GGA-PBEsol gives Pb3ZnSeTe3 in Cm an elastic Debye temperature of 140.8 K.
rVV10 predicts that C3GeSn in R-3m has a volume of 13 Å³ per atom.
rSCAN predicts that AuIn2 in Fm-3m has a volume of 24 Å³ per atom. Experimentally, it has a volume of 22.91 Å³/atom (diffraction).
LDA (VWN) gives NbSe4Ti in P2/m ((001) biaxial strain, ε = +2%) a density of states within about 0.2 eV of the Fermi level of 0.577 states/eV per atom.
EV93 predicts that KRbS5 in Cm has a mean electronic relative permittivity of 3.295 and a long-wavelength refractive index (mean over directions) of 1.815.
DD-RSH-CAM predicts that CsO2Sb in C2/c has a theoretical band gap of 4.5 eV.
Stillinger-Weber (force field) gives Hg3SeTe3Zn in R3m a volume of 31 Å³ per atom.
PET-OMAD-S (machine-learned potential) predicts that Mg4Se3Te in Cm (+1% uniaxial strain along [010]) has a volume of 28 Å³ per atom.
optPBE-vdW predicts that HTeY in P63/mmc has a bulk modulus of 68 GPa.
r²SCAN gives Fe5Pt in Cmmm a volume of 13 Å³ per atom.
GGA-PBEsol predicts that Cr2Ta3 in I4/mmm has a lowest optical phonon at the zone centre (negative if imaginary) of 60.14 cm⁻¹.
GGA-PBEsol predicts that KHBr2 in R-3m has a lowest optical phonon at the zone centre (negative if imaginary) of 53.67 cm⁻¹, a mean electronic relative permittivity of 2.404, a long-wavelength refractive index (mean over directions) of 1.551 and a birefringence (extraordinary less ordinary index) of 0.267.
r²SCAN gives In6N3PAs2 in P31m (at 8 GPa) a lattice constant a of 6.510 Å, a lattice constant c of 6.362 Å, a density of 6.483 g/cm³, a mean distance to the nearest neighbour of 2.239 Å, a shortest distance from N to its first shell of neighbours of 2.130 Å and a longest distance from N to its first shell of neighbours of 2.237 Å.
evGW0@r²SCAN gives CsRbGeBr4 in I4mm (+2% biaxial strain in the (110) plane, other dimensions held) a theoretical smallest direct gap of 2.585 eV.
OFR2 gives MoNi2 in Fd-3m (on the lattice of NbNi2) a net magnetic moment of 0.1 μB per atom.
CAM-B3LYP+SOC predicts that N2O2Pt in R-3m (at 1 GPa) has a theoretical smallest direct gap of 7.380 eV.